| crystal | symmetry | case | method | remark | result | experimental value |
|---|---|---|---|---|---|---|
| hexagonal ZrN (zirconium(III) nitride) | #187 | - | MACE-MPA-0 (machine-learned potential) | - | energy per atom referenced to the NiAs-type structure 40.59 meV per atom | - |
| monoclinic TaVO5 | #11 | shear strain of +6.75% between the [100] and [010] directions | AM05 | doubtful | hole conductivity effective mass (directional harmonic mean) 2.483 m₀ | - |
| Ni3SO6 | R3 | - | DFT-PBE | not the ground state | total magnetic moment per atom 0.60 μ_B/atom | - |
| calcite calcium carbonate | #167 | - | DFT-PBEsol | - | atomic volume 12.2 A^3/atom | volume 12.27 Å³/atom (diffraction) |
| Ga3Te2Se | - | freestanding sheet, in-plane εxx = εyy = +4.5% | PBE0@PBE | - | computed Eg 2.22 eV | - |
| rhombohedral Mg2CdZn2O5 | #160 | R3m site ordering, fraction of unlike pairs = 30% | DFT-PBE | - | enthalpy of formation -1.80 eV atom⁻¹ | - |
| rhombohedral Cs2In2Br3F3 | #160 | (0001) in-plane biaxial strain of +1.2% | DFT (LDA) | - | computed Eg 2.37 eV | - |
| hexagonal CsNiCl3 (caesium nickel chloride) | #194 | - | PBEsol+U | - | max. atomic spin moment ms 1.698 Bohr magnetons | ordered moment 1 μB (hexagonal, for Ni, 1.6 K) |
| MnTe | P63/mmc | -1.5% biaxial strain in the (0001) plane | DFT-r2SCAN | - | total magnetic moment per atom 0.00 μ_B/atom | - |
| SrC2N2O2 | C2/c | - | SevenNet-l3i5 (machine-learned potential) | without LO-TO splitting | highest phonon wavenumber at q = 0 (without LO–TO splitting) 2236 cm⁻¹ | - |
| ZrSiO4 | F-43m | - | DFT-r2SCAN | - | enthalpy of formation -3.20 eV atom⁻¹ | ZrSiO4 (phase not stated): formation enthalpy -2033.4 kJ/mol, or -3.5125 eV/atom (298 K) |
| cubic RuNiAl2 | #225 | - | MACE-MPA-0 (machine-learned potential) | - | enthalpy of formation -0.69 eV atom⁻¹ | - |